First-principles data

r2SCAN+D3(BJ)-ATM run on A15 IrTi3, +3.6% (001) biaxial strain finished: volume per atom = 15.7 Å³ per atom; vs observed: unstrained IrTi3 (Pm-3n): volume 15.64 Å³/atom (diffraction)
HSE12 run on orthorhombic CuIn (Pmma, orthorhombic) finished: volume per atom = 17.5 Å³ per atom
PBEsol run on orthorhombic VTa2N3 (Amm2, orthorhombic) finished: volume per atom = 9.9 Å³ per atom
mBEEF run on tetragonal Sc2PSe (P4/mmm, tetragonal) finished: volume per atom = 19.7 Å³ per atom
LAK run on rhombohedral PdBa (R-3m, rhombohedral) finished: volume per atom = 41.3 Å³ per atom
r2SCAN run on rhombohedral ZnSiAs2 (R3m, rhombohedral) finished: volume per atom = 21.8 Å³ per atom
PBEsol run on trigonal ZnVCaF6 (P312, trigonal), +1.2% (0001) biaxial strain finished: volume per atom = 13.2 Å³ per atom
MACE-MPA-0 (machine-learned potential) run on monoclinic V4Ni5ZnO16 (C2/m, monoclinic) finished: volume per atom = 11.3 Å³ per atom
revTPSS run on tetragonal ZnPd2Ti (I4/mmm, tetragonal) finished: volume per atom = 14.3 Å³ per atom
PBEsol run on Ca4RuN4 (P-1) finished: volume per atom = 14.8 Å³ per atom
r2SCAN+D3(BJ) run on rhombohedral GaS (R-3m, rhombohedral) finished: volume per atom = 21.5 Å³ per atom; vs observed: GaS (P63/mmc): volume 21.57 Å³/atom (diffraction)
PET-OMat-S (machine-learned potential) run on Mo2Co (I4/mcm) finished: volume per atom = 14.0 Å³ per atom
HSE06 run on HfAu2Zn (Fm-3m) finished: volume per atom = 17.6 Å³ per atom
r2SCAN run on wolframite-type MgWO4 (P2/c) finished: volume per atom = 10.9 Å³ per atom; vs observed: volume 10.98 Å³/atom (diffraction)
LDA run on trigonal Zn2KRbAs2 (P-3m1, trigonal) finished: volume per atom = 25.2 Å³ per atom
BLYP run on tetragonal Cd2CaGeSi (I4mm, tetragonal) finished: volume per atom = 24.6 Å³ per atom
optB88-vdW run on Sr2PtH4 (I4/mmm), -1% biaxial strain in the (001) plane finished: volume per atom = 14.6 Å³ per atom
AM05 run on BTaO4 (F-43m) finished: volume per atom = 18.4 Å³ per atom; vs observed: BTaO4 (I41/amd): volume 8.82 Å³/atom (diffraction)
PET-OMAD-S (machine-learned potential) run on monoclinic Mg2Ca2SiGe5 (Pm, monoclinic) finished: volume per atom = 23.6 Å³ per atom
PBEsol run on triclinic MgCaLi2Br4Cl2 (P1, triclinic) finished: volume per atom = 24.0 Å³ per atom
vdW-DF3-opt2 run on Pt2Mo-type VNi2 (Immm) finished: volume per atom = 11.1 Å³ per atom; vs observed: volume 11.57 Å³/atom (diffraction)
LDA run on tetragonal InZrSc2 (P4/mmm, tetragonal) finished: volume per atom = 21.4 Å³ per atom
WC run on cubic CdMg3Te4 (P-43m, cubic), -1% axial strain in the [111] direction finished: volume per atom = 33.9 Å³ per atom
r2SCAN run on orthorhombic GaZn2AgBa (Imm2, orthorhombic) finished: volume per atom = 22.6 Å³ per atom
HSE06 run on tetragonal Bi3GaZr2 (P-4m2, tetragonal) finished: volume per atom = 24.1 Å³ per atom
LDA run on orthorhombic Sb2S3 finished: volume per atom = 23.0 Å³ per atom; vs observed: volume 24.33 Å³/atom (225 K, diffraction)
PET-MAD-S 1.6 (machine-learned potential) run on tetragonal BiAgF4 (I4_1/amd, tetragonal), +1.6% (001) biaxial strain finished: volume per atom = 15.4 Å³ per atom
LDA run on orthorhombic ZnBa2O3 (Immm, orthorhombic) finished: volume per atom = 16.6 Å³ per atom; vs observed: ZnBa2O3 (C2/c): volume 17.36 Å³/atom (diffraction)
LAK run on VMo2 (P-3m1) finished: volume per atom = 15.5 Å³ per atom
PET-OMat-S (machine-learned potential) run on tetragonal Ga2MoVSc2 (P-4m2, tetragonal) finished: volume per atom = 17.8 Å³ per atom
HSE06 run on Ga3AlSb3As (Cm) finished: volume per atom = 27.4 Å³ per atom
HSE06 run on monoclinic Cu10PtCo (C2/m, monoclinic) finished: volume per atom = 12.4 Å³ per atom